First-principles data

Formula; Symmetry; Case; Theory; Remark; Volume [Å³/atom]; experiment
Cu2CdTiSeS3; No. 1; -; SevenNet-l3i5 (machine-learned potential); -; 21.5; -
cubic PbHfO3; -; -; r2SCAN meta-GGA; -; 14.0; PbHfO3 (Pbam): volume 14.12 Å³/atom (diffraction)
MgHfTiO5; No. 36; -; MACE-MPA-0 (machine-learned potential); -; 12.6; -
C16H48Ge4Tl2P2; P-1; -; r²SCAN+D3(BJ); doubtful: the cell isn't fully relaxed; 10.2; -
SbAlCl6; No. 12; under biaxial strain of -1% in the (010) plane; HSE06+D3; -; 31.9; -
K2CaPbI6; No. 225; -; SCAN; -; 48.2; -
CdSnAsSb; No. 9; under uniaxial strain of +2% in the [001] direction; optPBE-vdW; -; 33.4; -
HgZn4Se4Te; No. 160; -; Stillinger-Weber (force field); -; 24.7; -
rhombohedral As2Te3; -; under uniaxial strain of +1.6% in the [0001] direction; HSE06+D3; -; 27.7; unstrained As2Te3 (C2/m): volume 28.45 Å³/atom (diffraction)
C4Cl3CoO4Si; No. 146; at p = 4.5 GPa; MACE-MPA-0+D3(BJ) (machine-learned potential); -; 14.9; -
GeI3; No. 148; -; HSE06+D3; -; 46.7; -
Y4Ir3Au; No. 123; at p = 6 GPa; r2SCAN meta-GGA; -; 19.8; -